Computed values

At the HSE06+D3(BJ) level, HfW₂O₈ (P3̄m1) shows an effective mass of electrons of 0.81 mₑ. According to r2SCAN, BiGa2AlN4 (Ama2) has a hole effective mass (harmonic mean over directions) of 0.895 mₑ and a ΔE relative to the I4̄ configuration of 1.672 meV/atom. At the SevenNet-0 (machine-learned potential) level, BaCu₂O₃ (Cmmm) (biaxial ε_∥ = -0.5%, (001) plane) shows an average volume per atom of 15.4 A^3/atom. At the PBEsol level, CdGa₂SiO₆ (R3) shows an effective mass of electrons of 0.24 mₑ. According to r2SCAN, ZrTiNi2Si2 (P-4m2) has a C13 of 98.92 GPa, a C33 of 286.5 GPa, a C44 of 93.66 GPa, a Hill-averaged Poisson ratio of 0.254, a polycrystalline longitudinal sound velocity of 7.132 km/s and a polycrystalline transverse sound velocity of 4.094 km/s. According to PBEsol, Ba₂PtNiSb₂ (P6̄m2) has a lowest q = 0 optical phonon frequency ν_opt (minus sign if imaginary) of 37.52 cm⁻¹. At the rev-vdW-DF2 level, Ca₂MnI₆ (P3̄1m) (remark: doubtful) shows a hole effective mass (harmonic mean over directions) of 1.040 mₑ. At the MS-PBEl level, Ti6Mn5Al (Immm) shows a DOS within ~0.4 eV of E_F of 0.943 states/eV per atom. At the PBEsol level, Fe₃Al (Fm3̄m) (ε_[110] = +0.75%, uniaxial) shows an atomic orbital magnetic moment (most magnetic element) of 0.054 μ_B, a strain energy per atom of 0.324 meV/atom and a stress along the uniaxial loading direction (positive for tension) of 1.511 GPa. According to r2SCAN, AuAlTiSe₄ (I4̄) (in the unit cell of AgAlTiSe₄) has a calculated bandgap of 0.91 eV. At the SevenNet-0+D3(BJ) (machine-learned potential) level, Ga₆AlP₆As (R3m) (at 1 gigapascals) shows an average volume per atom of 20.2 A^3/atom. According to r2SCAN, Sr3Pd3Ga2Sn (Ima2) has a ΔH_f of -0.67 eV atom⁻¹. According to PET-OMat-S (machine-learned potential), ordered Ge₀.₅Si₃.₅C (Cm) has a lowest q = 0 optical phonon frequency ν_opt (minus sign if imaginary) of 121.5 cm⁻¹. At the HSE06 level, CoPtNiGa (P4/nmm) (remark: doubtful: it relaxed to a cell whose proportions differ from the given one's by over 8%) shows a net magnetic moment μ of 0.58 μB/atom. Experimentally, unstrained NbS2 (P63/mmc) has a band gap of 0 eV (a metal, no gap). At the LDA level, 2H-NbS₂ (biaxial ε_∥ = +2.25%, (0001) plane) shows a calculated bandgap of 0.00 eV. At the HISS level, Sr₂Cu₂CdGe₃ (Amm2) shows a DOS within ~0.2 eV of E_F of 0.343 states/eV per atom. At the DSH level, RbTl₃I₄ (Cmmm) shows a calculated E_g (direct) of 3.746 eV. At the MACE-MPA-0 (machine-learned potential) level, NaHgPbSb (F4̄3m) shows an isotropic shear modulus μ (Hill approximation) of 7.00 GPa, an aggregate Young's modulus Y (VRH) of 19.45 GPa, a C11 of 35.20 GPa, a C12 of 26.07 GPa, a C44 of 9.33 GPa and a Hill-averaged Poisson ratio of 0.389. At the r2SCAN0 level, Sc₃GaSb₄Se₄Te₈ (Pm) (remark: doubtful) shows a calculated bandgap of 0.61 eV. According to PBEsol, BaVNiP2 (I-4m2) (+2% biaxial strain in the (001) plane) has a DOS within ~0.2 eV of E_F of 0.393 states/eV per atom, a spin polarization around the Fermi energy of 53.78 %, a maximum local spin moment of 0.975 μ_B, an E_MCA (positive: easy axis, negative: easy plane) of 0.006 meV/atom, a magnetocrystalline anisotropy constant K (K > 0 for an easy axis) of 0.051 MJ/m³ and an atomic orbital magnetic moment (most magnetic element) of -0.006 μ_B. According to r2SCAN, Ca₃PtPd₈ (R3̄m) has a ΔH_f of -0.62 eV atom⁻¹. According to PBEsol, CoAlGe (P4/nmm) has a ΔH_f of -0.38 eV atom⁻¹. At the rev-vdW-DF2 level, LuHBrI (P-3m1) shows a C33 of 32.12 GPa, a C44 of 6.93 GPa and a Hill-averaged Poisson ratio of 0.248. At the SevenNet-l3i5 (machine-learned potential) level, Na₇Ag₅Sb₄O₁₆ (P2) shows an average volume per atom of 13.8 A^3/atom.